Computed values

formula; space group; system; functional; remark; result; lab value
GaAl2P2As; P3m1; +1% uniaxial strain along [11-20]; PET-OMAD-S (machine-learned potential); -; "average lattice thermal conductivity at 300 K 35.43 W/m·K; phonon thermal conductivity perpendicular to the c-axis at 300 K 39.51 W/m·K; κ_ph ∥ c at 300 K 27.25 W/m·K; directionally averaged lattice thermal conductivity at 300 K without isotope scattering 35.88 W/m·K"; -
NiGe; P63/mmc; -; PET-OMat-S (machine-learned potential); -; atomic volume 14.1 Å³/atom; NiGe (Pnma): volume 13.40 Å³/atom (diffraction)
Hf3NbCN3; P3m1; fixed Hf3ZrCN3 cell; r²SCAN; -; electron-phonon resistivity at 300 K 88.6 uOhm cm; -
RbNaMgO2; C2/c; (001) biaxial strain, ε = +1.5%; B3LYP; -; computed E_g 4.40 eV; -
Al5NAs4; Imm2; -; GFN1-xTB (tight binding); -; highest Gamma-point phonon wavenumber of the calculated cell 513.8 cm-1; -
ZrVN2; Pmma; -; PBEsol; -; lowest ω_opt(Γ) (< 0 if imaginary) 139.5 cm-1; -
B1 lanthanum monoarsenide; -; -; PET-OMAD-S (machine-learned potential); -; "Hill shear modulus 17.24 GPa; aggregate Young's modulus Y (VRH) 48.19 GPa; elastic constant C11 160.6 GPa; elastic constant C12 37.47 GPa; elastic constant C44 4.50 GPa; highest Gamma-point phonon wavenumber of the calculated cell 122.5 cm-1"; -
Sc3In2N5; I4/mmm; -; r²SCAN; -; ΔE_f -1.27 eV per atom; -
LaIr2; Fd-3m; -; AM05+U; -; atomic volume 18.5 Å³/atom; volume 18.92 Å³/atom (diffraction)
Mo4V2C3; P31m; -; mBEEF; -; ΔE_f -0.22 eV per atom; -
Ga2AlBP4; P-42m; on the lattice of Ga2AlBAs4; PET-OMat-S (machine-learned potential); -; lowest ω_opt(Γ) (< 0 if imaginary) 113.9 cm-1; -
BaAl2Ge2; Fmmm; -; optB88-vdW; -; average DOS within approximately ±0.4 eV of the Fermi level 0.225 states/eV per atom; -
CuAu-ordered CuInS2; P-4m2; +3% biaxial strain in the (110) plane; LDA; -; "ΔE vs. the undeformed cell 7.845 meV/atom; avg. in-plane stress (+ = tension) 2.156 GPa"; -
Ag3GaP2O8; C2/m; on the lattice of Na3GaP2O8; HSE06; -; computed lowest direct band-gap energy E_dir 3.872 eV; -
Y3Ru2Pt; P4/mmm; fixed Y3Ru2Ni cell; HSE06; -; computed E_g 0.00 eV; -
AuS (gold monosulfide); C2/m; (100) biaxial strain, ε = -0.75%; r2SCAN+D3(BJ); -; "ΔE vs. the undeformed cell 0.641 meV/atom; avg. in-plane stress (+ = tension) -0.618 GPa"; -
Mo2Co2PtNi; P4/mmm; -; r2SCAN+rVV10; -; average DOS within approximately ±0.2 eV of the Fermi level 0.844 states/eV per atom; -
TaCo2As2; P-3m1; -; r²SCAN; -; "theoretical density 10.17 g/cm^3; ⟨d_NN⟩ 2.336 Å; lattice parameter a 3.782 Å; lattice constant c 5.916 Å; As-site bond length averaged over the 4 nearest neighbours 2.264 Å"; -
Pd5InP; P4/mmm; fixed Ni5InP cell; HSE06; -; average DOS within approximately ±0.2 eV of the Fermi level 0.098 states/eV per atom; -
SrBi2S4; R-3m; -; r2SCAN+rVV10+SOC; -; ΔE_f -0.96 eV per atom; -
Sb2Te2Se; P2_1/m; -; PBEsol; without LO-TO splitting; maximum zone-center phonon frequency (no LO-TO splitting) 173 cm-1; Sb2Te2Se (rhombohedral tetradymite-type, R-3m): highest zone-centre phonon 168 cm⁻¹ (300 K, polarised micro-Raman)
Zr2SnGeO8; Cmmm; -; PBEsol; -; bulk elastic modulus 207 GPa; -
Pd6Ge2Si; P-6; -; PBEsol; -; ΔE_f -0.64 eV per atom; -
KRbSrZn2Se4; Cm; -; r²SCAN; -; Sr-site bond length averaged over the 10 nearest neighbours 3.292 Å; -